formula	space group	system	method	atomic volume [Å³/atom]	lab value
ZnSe	Fm-3m	-	GGA-PBEsol	18	ZnSe (F-43m): volume = 22.76 Å³/atom (diffraction)
strontium arsenide SrAs	P-62m, no. 189	-	PET-OMAD-S (machine-learned potential)	30	-
Ca-Pd compound CaPd5	P6/mmm, no. 191	-	r2SCAN meta-GGA	18	volume = 16.15 Å³/atom (diffraction)
tantalum molybdenum nitride TaMoN2	P-6m2, no. 187	-	GGA-PBEsol	10	-
c-boron nitride	-	-1% strain applied along the [110] axis	non-SCC DFTB (tight binding)	6	unstrained BN (F-43m): volume = 5.91 Å³/atom (diffraction)
PbFCl-type BaFI	-	-	GGA-PBEsol	28	volume = 28.74 Å³/atom (diffraction)
Ta2Mo2CN	I-4m2	-	GGA-PBE	13	-
strontium magnesium oxide SrMg3O4	Pm-3m, no. 221	-	GGA-PBE	12	-
lithium zinc nitride	F-43m, no. 216	-	PET-OMAD-S (machine-learned potential)	10	volume = 9.67 Å³/atom (diffraction)
potassium tantalum selenide KTaSe3	Pm-3m, no. 221	-	LAK	27	-
cesium rubidium iodide CsRb2I3	P-3m1, no. 164	-	DFT-LDA	41	-
NiCuAl	P3m1	-	GGA-PBEsol	12	-